DFT results

| Compound | Symmetry | Case | observed | Functional | Calculated band gap [eV] |
|---|---|---|---|---|---|
| GaSc3N4 | P63mc, No. 186 | with the lattice vectors of In3GaN4 | - | DFT (LDA) | 2.11 |
| SrAl2ZrO6 | P4/mmm | at 9 GPa | - | HSE06@PBE | 3.70 |
| MoReS4 | P-6m2 | at 8 GPa | - | PBE+D3(BJ) | 0.00 |
| SnHf3O8 | Cmmm, No. 65 | - | - | DFT-HSE06 | 3.72 |
| zinc blende InAs | F-43m, No. 216 | +0.75% strain applied along the [111] axis | unstrained InAs (F-43m): band gap 0.36 eV | PBE0 | 0.35 |
| orthorhombic Sb2O3 | Pccn, No. 56 | biaxial ε_∥ = +3%, (001) plane | Sb2O3 (Pccn): optical gap 3.32 eV (taking the transition as direct, at an unstated temperature, by diffuse reflectance, on a powder) | DFT-PBE | 2.28 |
| Ge2Si4C | Cm, No. 8 | (010)-plane biaxial strain: -3%, cell clamped out of plane | - | DFT-r2SCAN | 0.00 |
| GaAsP2S6 | P21, No. 4 | - | - | rev-vdW-DF2 | 0.88 |
| Al2In2AsSb3 | Imm2, No. 44 | at 0.5 GPa | - | r2SCAN+SOC | 0.00 |
| Pb2SnTiO6 | Pmm2 | - | - | r2SCAN0 | 4.13 |
| Ti2CaBaO6 | Pm, No. 6 | - | - | DFT-HSE06 | 3.53 |
| SnMgO2 | P21/m, No. 11 | - | - | HSE06@PBE | 2.59 |